tetragonal NbRh₂Al₃ (space group P4/mmm) by r2SCAN meta-GGA → density of electronic states g(E) within roughly 0.4 eV on either side of the Fermi level 0.354 states/eV per atom, largest normal-mode wavenumber at the simulation cell's Brillouin-zone center 402.8 cm-1
tetragonal Sc₃RuPt₂ (space group P4/mmm) by DFT (PBEsol) → density of electronic states g(E) within roughly 0.4 eV on either side of the Fermi level 0.427 states/eV per atom
cubic BaFeO3 (space group Pm-3m) by DFT (PBEsol) → density of electronic states g(E) within roughly 0.4 eV on either side of the Fermi level 0.249 states/eV per atom, near-EF spin polarization -22.86 %, maximum spin magnetic moment on a single atom 2.780 Bohr magnetons
tetragonal Hf₂GeAs₃ (space group P-4m2) by HISS (remark: doubtful) → density of electronic states g(E) within roughly 0.4 eV on either side of the Fermi level 0.300 states/eV per atom
triclinic SrCa₃N₄H₂ (space group P1) by DFT (PBEsol) → density of electronic states g(E) within roughly 0.4 eV on either side of the Fermi level 0.357 states/eV per atom, Voigt–Reuss–Hill shear modulus 27.69 GPa, Young's modulus (Voigt–Reuss–Hill average) 70.40 GPa, largest normal-mode wavenumber at the simulation cell's Brillouin-zone center 1300 cm-1, Sr₂N₂H–Ca₂N₂H mixing energy (C2/c endmembers as reference) 5.034 meV/atom, polycrystalline Poisson's ratio ν (Hill average) 0.271
ZnGeAs2 (space group C2) by optB88-vdW → density of electronic states g(E) within roughly 0.4 eV on either side of the Fermi level 0.124 states/eV per atom
monoclinic Ce₂Co₂Si₃Ge₃ (space group C2) by r2SCAN meta-GGA → density of electronic states g(E) within roughly 0.4 eV on either side of the Fermi level 1.447 states/eV per atom, largest normal-mode wavenumber at the simulation cell's Brillouin-zone center 413.0 cm-1, CeCoGe₃–CeCoSi₃ mixing energy (I4mm endmembers as reference) 5.834 meV/atom
trigonal MnBiSbO₆ (space group P312) by r²SCAN+SOC → density of electronic states g(E) within roughly 0.4 eV on either side of the Fermi level 0.130 states/eV per atom, maximum spin magnetic moment on a single atom 4.526 Bohr magnetons, magnitude of the largest atomic orbital magnetic moment 0.003 Bohr magnetons
orthorhombic TiMoSi₄C₆ (space group Pmm2) by DFT (PBEsol) → density of electronic states g(E) within roughly 0.4 eV on either side of the Fermi level 0.234 states/eV per atom
cubic MnGa₄ (space group Im-3m), -1% (001) biaxial strain by HISS → density of electronic states g(E) within roughly 0.4 eV on either side of the Fermi level 0.253 states/eV per atom, maximum spin magnetic moment on a single atom 3.305 Bohr magnetons, strain energy 1.160 meV/atom, average of the two in-plane principal stresses (tension taken as positive) -1.201 GPa; vs lab value: unstrained MnGa4 (cubic PtHg4 type, Im-3m): ordered moment 0.8 μB (for Mn, 1.5 K, neutron powder diffraction)
CaLa2CoNi (space group Pm) by HSE06 hybrid DFT → density of electronic states g(E) within roughly 0.4 eV on either side of the Fermi level 0.660 states/eV per atom, largest normal-mode wavenumber at the simulation cell's Brillouin-zone center 176.8 cm-1
monoclinic Ba₃Mg₃Pd₃Zn₂Cd (space group Cm) by r²SCAN+SOC → density of electronic states g(E) within roughly 0.4 eV on either side of the Fermi level 0.532 states/eV per atom
trigonal Ti₄Se₅Te₃ (space group P3m1) by BEEF-vdW → density of electronic states g(E) within roughly 0.4 eV on either side of the Fermi level 0.653 states/eV per atom
VNi (space group P2/m) by vdW-DF3-opt1 (remark: doubtful: the cells may differ in a second way, such as a distortion that only some of them made, so their differences needn't come from the stated change) → density of electronic states g(E) within roughly 0.4 eV on either side of the Fermi level 1.047 states/eV per atom
orthorhombic Ta₂Ga₅Co (space group C222) by DFT (PBEsol) (remark: doubtful: it relaxed to a cell whose proportions differ from the given one's by over 8%) → density of electronic states g(E) within roughly 0.4 eV on either side of the Fermi level 0.618 states/eV per atom, near-EF spin polarization -16.81 %, Voigt–Reuss–Hill shear modulus 74.15 GPa, Young's modulus (Voigt–Reuss–Hill average) 191.9 GPa, largest normal-mode wavenumber at the simulation cell's Brillouin-zone center 264.0 cm-1, maximum spin magnetic moment on a single atom 0.739 Bohr magnetons
tetragonal Fe₂Sn₃Si (space group I4mm) by LAK → density of electronic states g(E) within roughly 0.4 eV on either side of the Fermi level 0.302 states/eV per atom, near-EF spin polarization 12.12 %, maximum spin magnetic moment on a single atom 2.343 Bohr magnetons
monoclinic Zr₂AlN (space group C2/m) by AM05 → density of electronic states g(E) within roughly 0.4 eV on either side of the Fermi level 0.379 states/eV per atom
CoGe2 (space group Fm-3m) by HSE06 hybrid DFT → density of electronic states g(E) within roughly 0.4 eV on either side of the Fermi level 0.432 states/eV per atom, largest normal-mode wavenumber at the simulation cell's Brillouin-zone center 245.8 cm-1
orthorhombic Al₂Ge₂Se₃S (space group Fmm2) by DFT-LDA → density of electronic states g(E) within roughly 0.4 eV on either side of the Fermi level 0.222 states/eV per atom
Al2B5N6P (space group R3m), +3% biaxial strain in the (0001) plane, other dimensions held by GFN1-xTB (tight binding) → density of electronic states g(E) within roughly 0.4 eV on either side of the Fermi level 0.052 states/eV per atom, strain energy 21.26 meV/atom, average of the two in-plane principal stresses (tension taken as positive) 12.58 GPa
tetragonal Cu₄S₃O (space group I-42m) by DFT (PBEsol) → density of electronic states g(E) within roughly 0.4 eV on either side of the Fermi level 0.422 states/eV per atom, largest normal-mode wavenumber at the simulation cell's Brillouin-zone center 398.2 cm-1, CuO–CuS mixing energy (P42/mmc endmembers as reference) 51.62 meV/atom
orthorhombic HfTiNb₈ (space group Cmmm) by r²SCAN+SOC → density of electronic states g(E) within roughly 0.4 eV on either side of the Fermi level 1.424 states/eV per atom
trigonal WMo₂O₈ (space group P-3m1), -3% (0001) biaxial strain by r2SCAN meta-GGA → density of electronic states g(E) within roughly 0.4 eV on either side of the Fermi level 0.246 states/eV per atom
monoclinic Hf₃NbAl₂ (space group C2/m) by r²SCAN-L → density of electronic states g(E) within roughly 0.4 eV on either side of the Fermi level 0.798 states/eV per atom